At the PBE+D3(BJ) level, Ga8Se5S3 in Pm shows an average Ga-site bond length (4 nearest neighbors) of 2.430 Å.

At the PBE level, Nb6PbSn in Pm-3 shows a ΔEf of -0.03 eV atom⁻¹.

In experiments on CdTe (F-43m), the band gap is 1.5 eV (zinc blende). At the PBE level, CdTe shows a computed Eg of 0.56 eV.

According to HSE03, CdHgS₂ in P3m1 has a computed direct band gap of 0.927 eV.

At the PBE+U level, Fe₂SO₄ in P2₁/c shows an average volume per atom of 14.0 Å³/atom.

When MgO (Fm-3m) is measured, the volume is 9.34 Å³/atom (296 K, diffraction). According to LDA, MgO in P42/mnm has an average volume per atom of 12.2 Å³/atom.

At the rev-vdW-DF2 level, SnRuN₂ in R3m shows a computed Eg of 0.00 eV.

According to LDA, SnGe in R3̄m ((0001) plane strained biaxially by +1.5%) (remark: doubtful: the k-mesh, or the interpolation on it, may be too coarse) has a density of states N(E) averaged over approximately EF ± 0.2 eV of 0.054 states/eV per atom.

At the LDA level, Fe₂Co₅ in I4/mmm (remark: doubtful) shows an average volume per atom of 9.7 Å³/atom.

According to LDA, YIn₃N₄ in Cmmm (remark: doubtful: it includes the strain energy of another functional's geometry) has a ΔEf of -0.54 eV atom⁻¹.

According to LDA, RuNi₃CuAl₅ in P4mm (strained +3.6% in shear between [100] and [001]) has a density of states N(E) averaged over approximately EF ± 0.2 eV of 0.325 states/eV per atom.

At the PET-OMAD-S (machine-learned potential) level, GeInSbSe₄ in I4̄m2 (remark: without LO-TO splitting) shows a maximum zone-center phonon frequency (no LO-TO splitting) of 186 cm-1.